As measured, the (100) surface of Ga2O3 (C2/m) has an electron affinity of 4 eV (single crystal, (100) face, photoemission spectroscopy). DFT-LDA gives a beta-gallium(III) oxide(100) slab (C2/m, no. 12) (t$_{film}$ = 12.1 Å) an E$_{vac}$ − E$_{CBM}$ of 5.5 eV.